First-principles data

Calculations on MgZnO2 (magnesium zinc oxide) (P-3m1) ([11-20] axis strained by +2.4%, remaining dimensions unchanged) with PET-MAD-S 1.6 (machine-learned potential) yield an E_strained − E_unstrained of 5.163 meV/atom and an applied uniaxial stress (σ > 0 for tension) of 7.034 GPa.
Calculations on KBiTi2O6 (P4/mmm) (at 10 GPa) with PBEsol (remark: doubtful) yield an electron effective mass of 0.66 m_0.
Calculations on PbGe3 (lead germanide) (P63mc) with LAK (remark: doubtful: it includes the strain energy of another functional's geometry) yield an E_form of 0.2 eV per atom.
Calculations on GdFe4Si2 (gadolinium iron silicide) (P42/mnm) with PBE+U yield an E_form of -0.4 eV per atom.
Measurements on unstrained CuSe (P63/mmc) find a volume of 19.31 Å³/atom (diffraction). With MACE-MPA-0 (machine-learned potential), we obtain for klockmannite cupric selenide (P63/mmc) (+0.75% (0001) biaxial strain) a cell volume per atom of 21 Å3/atom.
Calculations on a sheet of InGe2SbS5 with r2SCAN (remark: doubtful) yield an E_vac − E_VBM of 6.2 eV.
With LDA (VWN), we obtain for MnP-type tungsten monophosphide (Pnma) (at 12 GPa) an electronic DOS in a window of about ±0.2 eV centered on the Fermi energy of 0.402 states/eV per atom.
With PBEsol, we obtain for PbGeC2 (P-4m2) (remark: without LO-TO splitting) a highest Γ-point phonon frequency of 641 cm^-1.